L11 silver antimony telluride by LDA (VWN) -> electronic density of states near the Fermi level (within about 0.2 eV) 0.281 states/eV per atom, Fermi velocity averaged over the Fermi surface 7.204 10⁵ m/s
Pt2Cu3Al5 (P4/mmm), -1.5% biaxial strain in the (001) plane by PBE -> electronic density of states near the Fermi level (within about 0.2 eV) 0.275 states/eV per atom, ΔE vs. the undeformed cell 2.769 meV atom⁻¹, average in-plane stress (tensile positive) -1.937 GPa
CuSnO<sub>2</sub> (P4mm, No. 99) by PBE+D3(BJ) -> electronic density of states near the Fermi level (within about 0.2 eV) 0.439 states/eV per atom, Fermi velocity averaged over the Fermi surface 3.260 10⁵ m/s
ZnSnS<sub>2</sub> (P4mm, No. 99) by LDA (VWN) (remark: doubtful) -> electronic density of states near the Fermi level (within about 0.2 eV) 0.189 states/eV per atom
NiFe (R-3m), -2% uniaxial strain along [11-20] by PBE -> electronic density of states near the Fermi level (within about 0.2 eV) 0.918 states/eV per atom, Fermi velocity averaged over the Fermi surface 3.430 10⁵ m/s, spin polarization near E<sub>F</sub> -40.71 %, maximum atom-resolved spin moment 2.376 μB; vs experiment: unstrained NiFe (alloy, Fm-3m): ordered moment = 2.6 μB (for Fe, neutron diffuse scattering)
AgCu<sub>2</sub>Ga (F-43m, No. 216), keeping the AgCu<sub>2</sub>Al lattice by PBE -> electronic density of states near the Fermi level (within about 0.2 eV) 0.275 states/eV per atom, Fermi velocity averaged over the Fermi surface 11.90 10⁵ m/s
AuCuSn<sub>2</sub> (P-3m1, No. 164), +3% strain along [0001], no Poisson relaxation by PBEsol -> electronic density of states near the Fermi level (within about 0.2 eV) 0.338 states/eV per atom, Fermi velocity averaged over the Fermi surface 11.03 10⁵ m/s, longitudinal stress in uniaxial tension (+) or compression (−) 4.511 GPa
1T-platinum diselenide (P-3m1, No. 164), -2.4% axial strain in the [1-100] direction by LDA -> electronic density of states near the Fermi level (within about 0.2 eV) 0.247 states/eV per atom, ΔE vs. the undeformed cell 4.181 meV atom⁻¹, longitudinal stress in uniaxial tension (+) or compression (−) -2.709 GPa